| formula | symmetry | case | measured | method | remark | result |
|---|---|---|---|---|---|---|
| BAsO$_{3}$ | R3c | - | - | DFT-HSE06 | - | formation energy -1.8 eV atom⁻¹ |
| ReOs3 | P63/mmc | - | - | DFT-PBEsol | - | magnetic moment 0.0 μ_B/atom |
| KMn$_{15}$S$_{15}$Cl | Cm | - | - | DFT-r2SCAN | - | max. atomic moment 4.19 μ_B; magnetisation μ$_{0M}$ 0.08 T; ferromagnetic stabilization energy relative to the lowest competing magnetic order -156 meV per magnetic atom |
| V3Mn5Si16 | Fmmm | - | - | DFT-r2SCAN | - | max. atomic moment 1.41 μ_B; magnetisation μ$_{0M}$ 0.08 T; abs((N_↑ − N_↓)/(N_↑ + N_↓)) at E$_{F}$ 68 %; ferromagnetic stabilization energy relative to the lowest competing magnetic order 8.9 meV per magnetic atom |
| NaLi2Sr8Cu2Si4Cl5 | R-3m | - | - | r²SCAN+rVV10 | - | magnetic moment 0.0 μ_B/atom |
| Mg$_{4}$(SO$_{4}$)$_{3}$(SeO$_{4}$) | P-4m2 | - | - | DFT-r2SCAN | - | formation energy -1.9 eV atom⁻¹ |
| Ba3Mg2Sn3 | Cmcm | - | - | DFT-r2SCAN | - | bulk modulus B$_{0}$ 32 GPa |
| Ti$_{3}$N$_{2}$S(10-10) surface | P6$_{3}$/mmc | - | - | DFT-r2SCAN | - | surface energy 1.5 J m-2 |
| Nb5Co | Cmmm | interstitial H | - | DFT-r2SCAN | in a cell of 12 atoms | single-atom hydrogen binding energy in the host 0.55 eV; relaxation volume Ω$_{rel}$ of an interstitial hydrogen atom 1.5 Å^3 |
| Sm$_{2}$Ge$_{2}$O$_{7}$ pyrochlore | - | neutral O vacancy (VO) | - | DFT-r2SCAN | 4f moments left out | net magnetic moment of the vacancy supercell relative to the pristine supercell 0.00 μ_B |
| WPN(10-10) surface | P6$_{3}$mc | - | - | DFT-r2SCAN | - | surface energy 2.4 J m-2 |
| BaFeO$_{4}$ | Pnma | compare: mixture | - | RPBE | - | GGA-RPBE energy gap 1.09 eV |
| HfTaIr$_{6}$ | Fm-3m | - | - | DFT-r2SCAN | - | bulk modulus B$_{0}$ 326 GPa |
| Sn$_{2}$GeO$_{6}$ | P321 | - | - | DFT-r2SCAN | - | volumetric mass density 6.82 g/cc; formation energy ΔE$_{cp}$ relative to the most competing phases 11 meV atom⁻¹; E$_{coh}$ 4.89 eV atom⁻¹ |
| NaLi2Co4Ga5 | P4/nmm | - | - | r²SCAN+rVV10 | - | mean specific surface energy of the Wulff polyhedron 0.53 J m-2; Wulff area fraction of the main facet family 67 %; flatness of the equilibrium crystal shape 4.04; elongation of the Wulff shape 1; formation energy ΔE$_{f}$ for a 5 nm crystallite -0.074 eV atom⁻¹ |
| ZnAl$_{2}$SnAs$_{4}$ | I-42m | - | - | HSE06+D3 | - | volume per atom 23 Å^3/atom |
| CaCu5-type LaCo$_{5}$ | - | - | volume = 14.96 Å³/atom (diffraction) | DFT-r2SCAN | - | volume per atom 15 Å^3/atom |
| Ta$_{2}$RuAu | I4/mmm | - | - | DFT-r2SCAN | - | volumetric mass density 16.83 g/cc; E$_{coh}$ 6.60 eV atom⁻¹; total density of states (TDOS) at E$_{F}$ 0.677 per eV per atom |
| Ru$_{3}$Ga | C2/m | - | - | DFT (LDA) | - | volumetric mass density 11.74 g/cc; formation energy ΔE$_{cp}$ relative to the most competing phases 84 meV atom⁻¹; total density of states (TDOS) at E$_{F}$ 0.86 per eV per atom |
| Y$_{4}$Rh$_{3}$(111) surface | I-43d | - | - | DFT-r2SCAN | - | surface energy 1.3 J m-2 |
| L12 CrPt3 | Pm-3m | - | net moment = 0.63 μB/atom (from the magnetisation, on an annealed alloy) | DFT-r2SCAN | the magnetic order is undecided | magnetic moment 0.0 μ_B/atom |
| CuGeO$_{3}$ | C2/m | - | - | r²SCAN+U+rVV10 | - | magnetic moment 0.0 μ_B/atom |
| ZnGa$_{2}$HfN$_{4}$ | Pmn2$_{1}$ | - | - | DFT-HSE06 | - | volume per atom 12 Å^3/atom |
| Cs$_{3}$Sc$_{8}$Th$_{3}$Se$_{16}$ | R-3m | - | - | DFT-PBEsol | - | modulus of rigidity 27 GPa; elastic modulus (E) 69 GPa |
| Li$_{5}$B$_{6}$C$_{6}$ | P-31m | - | - | DFT-r2SCAN | - | volume per atom 8 Å^3/atom |
| Au2SiS3 | Cc | - | - | r²SCAN+rVV10 | - | volumetric mass density 6.86 g/cc; E$_{coh}$ 3.90 eV atom⁻¹ |
| BeZnGe$_{2}$As$_{4}$ | Pc | put: acceptor, on: cation, density: saturated, kelvin: 300, level: hse06-edges | - | py-sc-fermi, on r²SCAN's energies with HSE06's band edges | - | log₁₀ of the hole density p (cm⁻³) at 300 K 19.6; electron chemical potential at 300 K measured from the top of the valence band -0.07 eV |
| Mg$_{3}$W$_{4}$(OH)S$_{8}$Cl$_{5}$ | P3 | - | - | DFT-r2SCAN | - | formation energy -1.4 eV atom⁻¹ |
| PdPtSi2 | Pmc21 | - | - | DFT-r2SCAN | - | computed band gap 0.0 eV |
| Y5Ag2 | C2/c | (11-2) surface | - | DFT-r2SCAN | perhaps lowered by a distortion | surface energy 1.1 J m-2 |
| PdCrO4 | C2/c | - | - | r²SCAN+U | - | volumetric mass density 4.19 g/cc; formation energy ΔE$_{cp}$ relative to the most competing phases 71 meV atom⁻¹ |
| InGaO3 | Pna21 | (001) surface | - | DFT-r2SCAN | may be polar | surface energy 1.5 J m-2 |